Computed values

## VNiSi in F-43m, (110) surface, 5.8 Å film
PBE results
magnetic moment per atom: 0.12 μB/atom

## Cd1 N1 Sb1 Si1 in P3m1
SevenNet-0 (machine-learned potential) results
bulk modulus K: 57 GPa

## Cd3 S2 Se1 in Imm2, (010) facet, 6.3 Å film
HSE06@PBE results
calculated E$_{g}$^dir: 2.347 eV

## In3 Na2 Sn3 in Pmmm
PBE results
density of states within about 0.4 eV of the Fermi energy: 0.477 states/eV per atom

## 1T-HfS$_{2}$ in P$\bar{3}$m1, free-standing 2D crystal, 1 layer
GLLB-SC results
hole conductivity effective mass (directional harmonic mean): 0.297 m_e

## Nb2 Ru9 Ta1 in P$\bar{3}$m1, (0001) facet, 13.3 Å film
PBEsol results
mean distance to the closest neighbouring atom: 2.641 Å
film thickness (nucleus to nucleus): 10.99 Å
closest atom–atom distance: 2.593 Å

## antifluorite Ir$_{2}$P, Mn$_{\mathrm{Ir}}$ defect, 1 in 16
PBE results
density of states within about 0.4 eV of the Fermi energy: 0.329 states/eV per atom
spin polarization ratio near the Fermi energy: -9.08 %
net magnetic moment of the simulation cell (spin only): 3.337 μ_B
maximum atom-resolved spin moment: 2.927 μ_B

## rhombohedral WS$_{2}$, free-standing 2D crystal, 1 layer
PBE+D3(BJ) results
cleavage energy: 0.55 J/m2

## Fe1 Ni1 in R$\bar{3}$m
PBE results
magnetic moment per atom: 1.61 μB/atom
expt.: Fe1 Ni1 (alloy, Fm-3m): saturation moment per atom 1.64 μB (magnetic induction)

## NbWS2Se2 in P3m1, In substituting for Nb, 1 in 4
PBE+D3(BJ) results
unit-cell edge length a: 3.309 Å
cell length c: 12.44 Å
average distance from the dopant site to its 6 nearest neighbors: 2.639 Å
relative change in volume per atom: 2.185 %

## Ge2 Ni3 Pt1 Si2 in Amm2, Zn$_{\mathrm{Ni}}$ defect (10-fold site), 1 in 12
r²SCAN results
remark: doubtful: it includes the strain energy of another functional's geometry
energy of substitution: 1.83 eV

## AlN in Fm-3m, (001) surface, 10.1 Å film
rSCAN results
remark: doubtful: it includes the strain energy of another functional's geometry
surface energy σ: 1.51 J/m2